Calculated properties

* PtNiGeSi (P21/m): DFT (PBE) a-axis lattice constant 5.379 Å, b lattice parameter 3.576 Å, unit-cell parameter c 6.090 Å, D_calc 10.05 g/cm^3, average nearest-neighbor distance ⟨d_NN⟩ 2.386 Å, lattice angle β of the conventional cell 90.05 degrees
* La3Re2O10 (C2/m, no. 12): DFT (PBE) a-axis lattice constant 7.943 Å, b lattice parameter 7.869 Å, unit-cell parameter c 7.224 Å, D_calc 7.692 g/cm^3, average nearest-neighbor distance ⟨d_NN⟩ 2.037 Å, lattice angle β of the conventional cell 114.8 degrees [measured: a = 7.901, b = 7.866, c = 7.115 Å (structure determination, on the paper's own axes)]
* silver niobate (Cmcm, no. 63), -0.5% uniaxial deformation along [001]: DFT (PBEsol) energy relative to the unstrained structure 0.341 meV per atom, uniaxial tensile stress (negative in compression) -1.515 GPa
* In4N3As (Amm2, no. 38): PBE+SOC calculated bandgap 0.00 eV